{"formula": "indium monobromide", "sg": "Fm-3m", "xc": "r²SCAN", "volume [Å³/atom]": 36.4, "experiment": "InBr (Cmcm): volume 32.67 Å³/atom (diffraction)"}
{"formula": "CaNaAs", "sg": "F-43m", "xc": "GGA-PBEsol", "mean electron effective mass [m_e]": 0.18}